Computed values

crystal; symmetry; system; method; remark; result; measured
Hf3Ru2Pd; -; (101) slab, ≈12-Å-thick layer, film plane {310} in the underlying cubic frame, outermost Ru exchanged for Co; HSE12s; -; magnetic moment 0.13 μB per atom; -
Sc3Mn2CuPb3; Amm2; -; PBEsol; -; "volumetric mass density 8.562 g cm⁻³; mean nearest-neighbor separation 2.781 Å; lattice parameter along the a axis 4.273 Å; cell parameter along the b axis 12.08 Å; lattice parameter c 6.988 Å; mean nearest-neighbour (NN) distance of copper for a coordination number of 12 3.050 Å"; -
tetragonal RuIr2NiAl4; No. 99; (1 1 0) surface, film thickness 8.4 Å; PBEsol; -; γ_surf 2.25 J/m^2; -
tetragonal CoNi2Zn; No. 123; -; N12; -; magnetic moment 0.56 μB per atom; -
AgCu8; R-3; (10-11) surface, 3.8 Å film; r2SCAN; -; DOS within ~0.2 eV of EF 0.306 states/eV per atom; -
NiAuAgIn2; P3m1; -; PBEsol; -; computed VBM–CBM gap 0.00 eV; -
triclinic AuCuSn2; No. 1; -; SG4; -; DOS within ~0.4 eV of EF 0.376 states/eV per atom; -
orthorhombic In3GaAl2P6; No. 21; -; r2SCAN; -; formation energy -0.50 eV per atom; -
cubic ZrNiCuAl; No. 216; Pb at the Al position (Pb_Al), on 1 of 8 sublattice sites; r2SCAN; doubtful; substitutional energy 1.35 eV; -
hexagonal BaCeN2; No. 194; (11-20) surface, film thickness 7.3 Å; PBEsol; -; computed VBM–CBM gap 0.81 eV; -
orthorhombic Sc2Pt4AlGe; No. 38; -; MACE-MPA-0 (machine-learned potential); without LO-TO splitting; highest optical phonon frequency at Γ 349 cm^-1; -
L12 Fe3Ge; -; Sn at the Fe position (Sn_Fe), 4.17% Sn substitution; r2SCAN; -; "DOS within ~0.4 eV of EF 0.492 states/eV per atom; spin polarization around the Fermi energy -19.85 %; total spin moment per cell 60.08 μB; largest single-site spin moment (m_max) 2.786 μB"; -
NbAgIn; Cmcm; -; PBEsol; -; volume 18.4 A^3/atom; -
orthorhombic KCuO2; No. 63; (1 0 0) surface, film thickness 11.2 Å; r²SCAN+D3(BJ)-ATM; -; IP 3.89 eV; -
monoclinic Ag2GeS3; No. 9; -; MACE-MPA-0 (machine-learned potential); -; volume 22.9 A^3/atom; Ag2GeS3 (Cmc21): volume = 22.06 Å³/atom (diffraction)
rhombohedral KCrSeTe; No. 160; (11-20) surface, film thickness 7.9 Å; LDA; -; largest single-site spin moment (m_max) 3.584 μB; -